Computed values

## Eu2HgTl [Fm-3m]
r2SCAN+rVV10 results
volume: 29.1 Å³/atom

## AgF₄Na₂ [P2₁/c, no. 14]
r²SCAN results
density: 4.03 g/cm³
energy above competing phases: -12 meV/atom
cohesive energy: 3.49 eV/atom

## Nb₄NiSe₈ (0001) surface [P6₃/mmc, no. 194]
r2SCAN+rVV10 results
work function: 5.00 eV

## Ga₆NbZr [P4/mmm, no. 123]
r²SCAN results
shear modulus: 95 GPa
Young's modulus: 225 GPa

## Hf5Ge3B [P63/mcm]
r2SCAN, for its lowest face results
surface energy: 1.73 J/m²
work function: 4.46 eV

## BS₃Sc₄ [Cmmm, no. 65]
r2SCAN+rVV10 results
volume: 17.0 Å³/atom

## low-pressure magnesium boron nitride
DD-RSH-CAM results
theoretical band gap: 3.54 eV

## Al₁₆Os₇Sc₆ (111) surface [Fm3̄m, no. 225]
r2SCAN+rVV10 results
surface energy: 2.06 J/m2

## Ca₃Cu₁₂O₄₈Sn₁₆V [Fmm2, no. 42]
HSE results
remark: the magnetic order is undecided
largest atomic moment: 2.24 μB
magnetisation: 0.12 T
lead of parallel spins over the best other order: -3 meV per magnetic atom

## C₄H₄N₈ [P2₁/c, no. 14]
r²SCAN results
volume: 10.5 Å³/atom
experiment: volume = 10.52 Å³/atom (293 K, diffraction)

## NSc₂Zn [Cmcm, no. 63], neutral nitrogen monovacancy (V_N)
r²SCAN results
change of the net moment by a vacancy: 0.00 μB

## HfN₂Ti₂ [Immm, no. 71]
r2SCAN+rVV10 results
bulk modulus: 217 GPa

## AgBa₈C₈F₁₆O₂₄Zn₇ [P6̄, no. 174]
r²SCAN results
remark: the magnetic order is undecided
largest atomic moment: 0.51 μB
magnetisation: 0.01 T
lead of parallel spins over the best other order: 0.0 meV per magnetic atom

## double perovskite Ba₂NaO₆Re (111) surface
r2SCAN+rVV10 results
remark: about 1.9 eV more on a face of like energy
semilocal electron affinity: 1.67 eV
semilocal ionisation energy: 4.00 eV

## BaMg₂N₂ [P3̄m1, no. 164], without spin polarization
r²SCAN results
theoretical band gap: 1.34 eV

## InNY₃ [Pm3̄m, no. 221]
r²SCAN results
net magnetic moment: 0.00 μB/atom